Calculated properties

vdW-DF3-opt1 run on tetragonal intermetallic Ti2AuZn in I4/mmm, no. 139 finished: average volume per atom = 15.6 Å³/atom
HSE06 hybrid DFT run on monoclinic Tl4InBr3I2 in C2/m, no. 12 finished: average volume per atom = 41.2 Å³/atom
WC run on delafossite LaCuO2, +1% uniaxial deformation along [11-20] finished: average volume per atom = 17.9 Å³/atom; vs observed: unstrained LaCuO2 (R-3m): volume = 18.10 Å³/atom (diffraction)
r2SCAN meta-GGA run on tetragonal Na2TlPSe4 in I-42m, no. 121 finished: average volume per atom = 28.4 Å³/atom
BLYP run on orthorhombic intermetallic Ti3MoIr2 in Cmmm, no. 65 finished: average volume per atom = 15.8 Å³/atom
r2SCAN meta-GGA run on monoclinic intermetallic W5Mo4 in C2/m, no. 12 finished: average volume per atom = 15.8 Å³/atom
r2SCAN meta-GGA run on CaF2-type nickel disilicide finished: average volume per atom = 13.0 Å³/atom; vs observed: volume = 13.17 Å³/atom (diffraction)
rev-vdW-DF2 run on cubic Al3BN4 in P-43m, no. 215 finished: average volume per atom = 9.4 Å³/atom
MACE-MPA-0 (machine-learned potential) run on Mo3Cu in Cmmm finished: average volume per atom = 15.1 Å³/atom
AFQMC run on B3 beryllium selenide finished: average volume per atom = 16.9 Å³/atom
DFT-LDA run on cubic intermetallic Rh4Sn3Pb5 in P-43m, no. 215 finished: average volume per atom = 22.2 Å³/atom
PET-OMat-S (machine-learned potential) run on tetragonal Li2Be2PBi in P4mm, no. 99 finished: average volume per atom = 16.1 Å³/atom